Calculated properties

| formula | space group | system | method | remark | result | experimental value |
|---|---|---|---|---|---|---|
| {Ca8Y4}[Hf8](Al12)O48:Ce | - | - | VASP (PBE) | - | cell constant of the host material (a) 12.538 Å; emission energy Eem 2.823 eV; vibrational broadening at 300 K 209 meV | - |
| Zn2ThGe4O12 | P4/nbm | - | r2SCAN meta-GGA | - | calculated direct band gap 3.28 eV | - |
| L12 Cu3Au | - | - | DFT (PBE) | - | ΔEf -0.04 eV atom⁻¹ | formation enthalpy -28.45 kJ/mol (quoted from Orr) |
| barium imide (010) | Pnma | - | r²SCAN+rVV10 | perhaps lowered by a distortion | surface energy γ 0.50 J/m² | - |
| AgGeSb2Te5 | P3m1 | - | r²SCAN+rVV10 | - | net magnetization 0.00 Bohr magnetons per atom | - |
| 3R-tantalum diselenide | R3m | - | r²SCAN+rVV10 | - | interlayer sliding barrier 1.54 meV Å⁻² | - |
| NV⁻ in diamond with back Ge at (+2, +2, −2)% strain, 0.57% ¹³C | - | - | VASP (PBE) and PyCCE | - | average number of nuclear-spin memories per center 0.163; T2,Ramsey 4.08 µs; transverse relaxation time T2 1.73 ms | - |
| magnesium-doped GaN with a dopant concentration of 10^16.5 cm⁻³, annealed at 1000 °C after growth at 1000 °C, an anion share of 1 and a hydrogen partial pressure of 10^−1 bar | - | - | Our DFT code (r²SCAN) | hydrogen from H2 or its compound with the anion, whichever gives it the lower chemical potential | electron chemical potential at 300 K 0.230 eV | - |
| Hf2Ag | I4/mmm | - | r²SCAN+rVV10 | - | calculated E_gap 0.00 eV | - |
| UAuBi2 | P4/nmm | - | r2SCAN meta-GGA | the magnetic order is undecided | maximum on-site magnetic moment 2.62 Bohr magnetons; μ0M 0.29 T; magnitude of the spin polarization at the Fermi level 46 %; magnetic energy difference ΔE = E_other − EFM (lowest-energy other order) 0.0 meV per magnetic atom | saturation moment per atom 0.3125 μB (1.8 K, spontaneous magnetization along the easy axis) |
| GeSi alloy (Si content: 25%, Ga concentration: 10^19.4/cm³, growth: 850 °C in 10^−1.5 bar hydrogen, post-growth anneal: 650 °C) | - | - | Our DFT code (r²SCAN) | - | log10 of the free hole concentration p in cm⁻³ 19.40; EA − EV 0.0163 eV; chemical potential excess over saturation -0.685 eV | - |
| ScTiN2 | Fd-3m | - | r2SCAN meta-GGA | - | mean atomic volume 10.3 A^3/atom | - |
| ThNiSi | I41md | - | r²SCAN+rVV10 | - | mean atomic volume 19.2 A^3/atom | - |
| HeLa2B12 | I4/mmm | spin-paired calculation | r2SCAN meta-GGA | - | ΔEf -0.43 eV atom⁻¹ | - |
| ThHgSn4 | P4/mmm | - | r²SCAN+rVV10 | - | ΔEf -0.24 eV atom⁻¹ | - |
| CoFe2AsTe5 | P-1 | - | r²SCAN+rVV10 | - | maximum on-site magnetic moment 0.79 Bohr magnetons; μ0M 0.06 T; magnitude of the spin polarization at the Fermi level 99 %; magnetic energy difference ΔE = E_other − EFM (lowest-energy other order) 5 meV per magnetic atom | - |
| CaLu4Pt2Sn | I4/mcm | - | a learned potential, which relaxed it where DFT didn't | - | relaxed volume (MLIP only) 23.94 A^3/atom; formation energy after relaxation with a machine-learned potential only -0.888 eV atom⁻¹; energy above the convex hull after relaxation with a machine-learned potential alone 84 meV/atom | - |
| Al3Sc containing 3% silicon in place of aluminum | - | - | VASP (PBEsol), unrelaxed | - | glide-plane antiphase boundary energy γ_APB 712 mJ/m²; APB energy on the cross-slip plane 546 mJ/m²; relative lattice constant change Δa/a due to the solute -0.229 % | - |
| Ba3BiO | Pm-3m | - | r²SCAN+rVV10 | - | ΔEf -1.75 eV atom⁻¹ | - |
| Ag2ZrI6 (0001) | R-3 | - | r²SCAN+rVV10 | - | ionisation energy 6.03 eV | - |
| ZrPdAu | I4mm | - | r²SCAN+rVV10 | - | ΔEf -0.80 eV atom⁻¹ | - |
| Zn2ScO2N (10-10) | P-3m1 | - | r²SCAN+rVV10 | - | depth of the valence band maximum below the vacuum level in semilocal DFT 4.18 eV; depth of the conduction band minimum below the vacuum level in semilocal DFT 3.10 eV | - |
| YSnSbO6 | P-31c | - | HSE06 hybrid DFT | - | calculated direct band gap 5.05 eV | - |
| BaSr(CO3)2 | P21/m | - | r2SCAN meta-GGA | - | mean atomic volume 14.1 A^3/atom | - |
| RaPdZn | P4/nmm | - | r2SCAN meta-GGA | - | ΔEf -0.40 eV atom⁻¹ | - |
| YSb2O4Cl | P4/mmm | - | r2SCAN meta-GGA | - | mean atomic volume 15.6 A^3/atom | - |
| 4H-SiC, doped with 10^20 cm⁻³ Al, grown at 2000 °C with anion share 0.5 and 10^−1 bar of hydrogen, annealed at 1200 °C | - | - | VASP (PBEsol) | hydrogen from H2 or its compound with the anion, whichever gives it the lower chemical potential | log10 of the free hole concentration p in cm⁻³ 19.40; EA − EV 0.160 eV; chemical potential excess over saturation -0.440 eV | - |
| beryllium silicate | I-42d | - | HSE06 hybrid DFT | - | calculated direct band gap 8.12 eV | Be2SiO4 (R-3): band gap 8.5 eV (single crystal, 300 K, estimate from VUV reflection and luminescence excitation spectra) |
| TaO(AsO4) | P212121 | (101) surface | r2SCAN meta-GGA | - | surface energy γ 1.24 J/m² | - |
| CaMn4Al8H | I4/mmm | - | r2SCAN meta-GGA | - | maximum on-site magnetic moment 2.71 Bohr magnetons; μ0M 0.00 T; magnitude of the spin polarization at the Fermi level 0.0 %; magnetic energy difference ΔE = E_other − EFM (lowest-energy other order) -23.6 meV per magnetic atom | - |
| LaNiGe2 | Cmcm | - | r2SCAN meta-GGA | - | net magnetization 0.00 Bohr magnetons per atom | - |
| CsCl-type LaTl (110) | - | - | DFT (PBE) | - | surface energy γ 0.70 J/m² | - |